Computed values

Within r²SCAN+DMFT on the frontier bands at 600 K, paramagnetic, orthorhombic silver difluoride (bands: r2scan, kelvin: 600) is found to have a paramagnet's gap by DMFT on the frontier bands of 1.8 eV, a paramagnet's lasting local moment along one axis by DMFT on the frontier bands of 1 μB and an instantaneous local moment along one axis by DMFT on the frontier bands of 0.99 μB. As measured, AgF2 (alpha-AgF2, Pbca) has a band gap of 2.2 eV (ceramic, spectroscopic ellipsometry).
Within r2SCAN, Th₂N₂Se (space group P3̄m1) is found to have a computed least direct gap of 1.88 eV.
Within PBEsol+U+V (U and V by linear response), tungsten triiodide (space group P6₃/mcm) (element: W) is found to have a largest moment of an atom by PBEsol+U+V of 2.12 μB.
Within HSE06, intermetallic MnCoNiAl (space group F4̄3m) is found to have a computed band gap of 0.00 eV.
Li2Mg4NiMnO8 (space group C2/m) (double counting: following, kelvin: 600) was studied in PBEsol+DMFT at 600 K, where its magnetic ions' share of the states at the poorer edge of the gap by DMFT, taken as 0 if there is no gap or a wide band sets it equals 23 %.
Within r2SCAN, cerium lead boride (Ce₃PbB) (space group Pm3̄m) is found to have a shear modulus of 34.1 GPa and a Young's modulus of 71 GPa.
Within PBE, hafnium monochloride (space group R3̄m) is found to have a formation energy of -1.28 eV per atom.
CmBO₃ (space group P2₁) was studied in HSE06, where its computed least direct gap equals 5.82 eV.